Simulation summary

1. cubic K3TeF (space group Pm-3m), under biaxial strain of +2.4% in the (001) plane, other dimensions fixed: PBEsol effective mass of electrons 0.27 m_0
2. rhombohedral Sn2GePb2 (space group R3m): MACE-MPA-0 (machine-learned potential) (remark: without LO-TO splitting) maximum zone-center phonon frequency (no LO-TO splitting) 167 1/cm
3. monoclinic Al2CaC2 (space group P2/m): PBE (remark: without LO-TO splitting) maximum zone-center phonon frequency (no LO-TO splitting) 864 1/cm
4. trigonal GaIn3Se4 (space group P3m1): PBE+D3(BJ) bulk modulus B0 28 GPa
5. tetragonal ZnCd2Pt (space group P4/mmm), under uniaxial strain of +2% in the [001] direction: PBEsol (remark: doubtful) strain-induced change in total energy 1.681 meV per atom, tension-positive uniaxial stress 1.821 GPa
6. orthorhombic Nb3HfSi4 (space group Pmmm): PBEsol volume per atom 15.8 Å³ per atom
7. orthorhombic Li2SiO3 (space group Cmc21): PBEsol hole effective mass mh* harmonically averaged over directions 2.359 m_0
8. willemite-II Si3N4: PBEsol+D3 (remark: doubtful: it includes the strain energy of another functional's geometry) ΔHf -1.39 eV atom⁻¹; vs observed: Si3N4 (P63): formation enthalpy = -828 kJ/mol (powder, 298.15 K, fluorine combustion calorimetry)
9. Al4P2AsSb (space group Pmm2): GFN1-xTB (tight binding) lowest q = 0 optical phonon frequency ν_opt (minus sign if imaginary) 38.39 1/cm
10. Y2ScIn3N6 (space group C2): HSE06 computed Eg^dir 2.393 eV
11. orthorhombic RuTiO4 (space group Cmmm), -3% equibiaxial strain in (100): PBE average DOS within approximately ±0.2 eV of the Fermi level 0.505 states/eV per atom, electron spin polarization in an energy window around EF -32.17 %, maximum local spin moment 0.630 Bohr magnetons, strain-induced change in total energy 37.67 meV per atom, average in-plane stress (tensile positive) -20.00 GPa
12. rhombohedral InBPSb (space group R3m): r2SCAN (remark: without LO-TO splitting) maximum zone-center phonon frequency (no LO-TO splitting) 678 1/cm